Simulation summary

HSE06 run on HfSnO4 (P2/c) finished: mean atomic volume = 12 A^3/atom
HSE06 run on YGd₃O₆ (R-3) finished: highest Γ-point phonon frequency without LO–TO splitting (HSE06) = 609 1/cm, maximum IR mode intensity calculated with HSE06 = 2916 km/mol per formula unit, volume-normalised total infrared band strength at the HSE06 level = 52.38 km/mol per Å³, HSE06-calculated ratio of the strongest infrared line's strength to the summed strength of all lines = 36 %, wavenumber of the most intense infrared band calculated with HSE06 = 304 1/cm
r²SCAN run on Tb₂CaS₄ (I-42d) finished: electron-phonon coupling strength calculated with r2SCAN at a hole concentration of 0.05 per atom = 0.665, logarithmic average frequency of the Eliashberg function α²F(ω) from r2SCAN with 0.05 doped holes per atom = 16.1 meV, r2SCAN-based critical temperature for superconductivity in anisotropic theory under p-type doping of 0.05 holes per atom = 5.8 K, superconducting Tc at 0.05 holes/atom (r2SCAN) = 5.3 K
Boltzmann equation in PET-MAD, on a structure that the potential relaxed and DFT didn't run on BaGa2SiS6 (P1), temperature: 300 finished: average lattice thermal conductivity at 300 K from the Boltzmann transport equation with a machine-learned potential = 0.83 W/m·K, mean lattice contribution to the thermal conductivity at 300 K with all elements monoisotopic (Boltzmann equation, machine-learnt potential) = 0.85 W/m·K, MLIP-BTE average phonon linewidth normalized by frequency at 300 K = 2.70 %, proportion of lattice thermal conductivity due to interband phonon tunnelling at 300 K (Boltzmann transport, machine-learned interatomic potential) = 14.00 %, four-phonon scattering fraction for heat-carrying phonons at 300 K (BTE, MLIP) = 13.0 %, phonon MFP at 50% of cumulative κL at 300 K from the Boltzmann transport equation with an MLIP = 11.3 nm
HSE06 run on Ga₃AgAs₂Se₂ (C2) finished: calculated energy band gap = 0.8 eV
r²SCAN run on MnP-type RhSb finished: mean atomic volume = 19 A^3/atom [experiment: volume = 18.26 Å³/atom (diffraction)]
HSE06 run on SnClF (tin(II) chloride fluoride) (Pnma) finished: calculated minimum direct energy gap = 4.22 eV
r2SCAN+rVV10 run on Ga₂Sc₇Te₂ (C2/m) finished: E_form = -0.8 eV atom⁻¹
HSE06 with spin-orbit coupling run on α-ZnP2 (P43212) finished: CBM spin splitting (HSE06) = 0.000 meV, bandgap calculated using HSE06 with SOC = 2.12 eV, HSE06 spin splitting at the valence band maximum = 13 meV, HSE06 k-linear spin-splitting coefficient at the CBM = 0.02 eV Å, direct–fundamental bandgap difference ΔEg in HSE06 with SOC = 0.13 eV, valence-band-edge valley splitting calculated with HSE06 = 13 meV [experiment: band gap = 2.18 eV (single crystal, 293 K)]
r²SCAN run on Sr₄CN₄ (Pnma) finished: volumetric mass density = 4.12 g/cc, signed distance to the hull of all other phases (positive above) = -9 meV per atom, cohesive energy (E_coh) = 4.61 eV atom⁻¹
strained cells' levels (r2SCAN, without spin-orbit coupling) run on B3 magnesium telluride finished: deformation potential constant for holes = 1.4 eV
Boltzmann equation in r2SCAN run on Al4CO4 (Cmc21), temperature: 300, grain: 55 finished: average lattice thermal conductivity at 300 K from the Boltzmann transport equation with r2SCAN = 47.72 W/m·K, 300 K lattice thermal conductivity (LTC) in the lowest-κ direction from r2SCAN Boltzmann transport calculations = 37.08 W/m·K, κL anisotropy (max/min) at 300 K from the r²SCAN phonon BTE = 1.61, mean fractional phonon linewidth at T = 300 K from r²SCAN Boltzmann transport calculations = 0.39 %, coherence fraction κC/(κP + κC) at 300 K from r2SCAN BTE calculations = 0.55 %, orientationally averaged lattice thermal conductivity κ_lat for 55 nm grains at 300 K from the Boltzmann transport equation with r2SCAN = 13.95 W/m·K
r²SCAN run on double perovskite IrLuBa₂O₆ finished: volumetric mass density = 8.62 g/cc, signed distance to the hull of all other phases (positive above) = -32 meV per atom, cohesive energy (E_coh) = 5.89 eV atom⁻¹, electronic DOS g(EF) = 0.30 per eV per atom
HSE06 run on CdGaSbS (R3m) finished: E_form = -0.5 eV atom⁻¹
HSE06+D3 run on DySbTe₃ (R3m) finished: E_form = -0.9 eV atom⁻¹
AMSET without the carriers' screening of phonons (r2SCAN's bands fitted to HSE06's, with spin-orbit coupling) run on Ag₂GeS₃ (Cmc2₁) finished: fraction of hole scattering due to polar phonons in the pure crystal at 600 K = 85 %, p-type power factor anisotropy at 600 K (AMSET, best-axis peak over worst-axis value at the same doping) = 4.6, p-type PF_max (AMSET, best axis, 600 K) = 9.0 μW/(cm K²), p-type conductivity at p = 10¹⁹ cm⁻³ and 600 K (AMSET) = 9 S/cm, AMSET-calculated mobility at 600 K for a hole concentration of 10¹⁹ cm⁻³ = 6 cm²/Vs